First-principles data

When chalcopyrite magnesium silicon nitride (#122) is calculated with PBE+D3, the theoretical smallest direct gap is 3.877 eV. As measured, MgSiN2 (Pna21) has a smallest direct gap of 6.35 eV (film, optical transmittance).